ordered Hf₀.₅Zr₁.₅Ir (Pmc2₁, No. 26) by r²SCAN -> enthalpy of formation -0.76 eV per atom
CuF2·2H2O (C2/m) by r2SCAN+U+rVV10 -> calculated min. direct gap 3.40 eV
VTeSe₄ (C2/m, No. 12) by r2SCAN+rVV10 -> V spin moment magnitude (with SOC) 1.54 μB, net spin moment with SOC 1.16 μB per formula unit
La(BH₄)₃ (Fm3̄c, No. 226) by r²SCAN -> asymmetry parameter of the electric field gradient at H 0.18, abs(C_Q) for H 0.120 MHz, position of the highest-frequency peak in the hydrogen NQR spectrum 0.095 MHz
Sr₂RhO₄ (I4₁/acd, No. 142) by HSE06 -> calculated min. direct gap 1.34 eV
LaY₅N₆ (C2/m, No. 12) by r²SCAN -> effective hole mass m_h parallel to [101̄] 0.46 mₑ, effective hole mass m_h parallel to [101] 0.65 mₑ, m_h* (∥ b) 0.68 mₑ
MgIr₂Ga (P4/mmm, No. 123) by r²SCAN -> ρ × λ (worst axis) 13.1 ×10⁻¹⁶ Ω m²
CsNdS4 (P4/nbm) by HSE06 (remark: 4f levels left out) -> calculated min. direct gap 2.30 eV
Ca₅La (P6̄m2, No. 187) by r²SCAN -> PDOS(E_F) of calcium 3d orbitals per eV per atom of Ca 0.31, PDOS(E_F) of lanthanum 5d orbitals per eV per atom of La 0.45, PDOS(E_F) of lanthanum 4f orbitals per eV per atom of La 0.042
Co₃RuIr₃ (P6₃/m, No. 176) by r²SCAN -> Co spin moment magnitude (with SOC) 1.94 μB, Ru spin moment magnitude (with SOC) 0.87 μB
Li₂CaUTe₄ (P2/m, No. 10) by r2SCAN+rVV10 -> N(E_F) 0.24 per eV per atom
orthorhombic Sb2Se3 (Pnma) by r2SCAN+rVV10 -> incompressibility 19 GPa [expt.: bulk modulus 30 GPa (powder, pressure-volume equation of state)]
YMo₂SiC (Cmcm, No. 63) by r²SCAN (remark: metallic, and in good metals electrons carry most of the heat) -> ratio of bulk to shear moduli (K/G) 2.35, compressional wave velocity 6.47 km/s, transverse speed of sound 3.37 km/s, v_m 3.77 km/s, Debye temperature T_D 445 K, glass limit of κ_lat 1.2 W/(m K)
Pt2TiS6 (C2/m) by r2SCAN+SOC -> SOC-corrected r2SCAN band gap 0.71 eV
Mg7Ga2 (P-31m) by r²SCAN -> electric field gradient V_zz at Ga -5.28 ×10²¹ V/m², asymmetry parameter of the electric field gradient at Ga 0.00, abs(C_Q) for Ga 21.9 MHz, position of the highest-frequency peak in the gallium NQR spectrum 10.9 MHz
Zr2Mo3Ir (P63/mmc) by r²SCAN -> abs(C_Q) for Mo 4.06 MHz, position of the highest-frequency peak in the molybdenum NQR spectrum 1.22 MHz